Calculated properties

Mo3As5 in C2/m; r²SCAN+rVV10; mean atomic volume: 16.8 Å3/atom
iron beryllium aluminum silicide (Fe8Be8AlSi7) in #107; r²SCAN; mean atomic volume: 9.6 Å3/atom
AgAuCF6 in #1; r²SCAN+rVV10; mean atomic volume: 14.7 Å3/atom
P2Se5 in #2, no spin; r²SCAN+rVV10; mean atomic volume: 27.1 Å3/atom; vs experiment: P2Se5 (P21/c): volume = 26.97 Å³/atom (295 K, diffraction)
SrLa3SbSe4 in P-1; r²SCAN; mean atomic volume: 34.5 Å3/atom
CoBi3 intermetallic in #155; r²SCAN+rVV10; mean atomic volume: 28.7 Å3/atom
chromium titanium fluoride (CrTiF8) in #14; r²SCAN+U+rVV10; mean atomic volume: 12.0 Å3/atom
NiPd2Zn intermetallic in #123; r²SCAN; mean atomic volume: 13.4 Å3/atom
CeRe4Al2 intermetallic in #65; r²SCAN; mean atomic volume: 18.3 Å3/atom
YNiZn4 in Cmmm; r²SCAN; mean atomic volume: 15.8 Å3/atom
gold iridium oxide (Au2IrO3) in #12; r²SCAN; mean atomic volume: 14.1 Å3/atom
Cu3InO3 in P-1; r²SCAN; mean atomic volume: 12.3 Å3/atom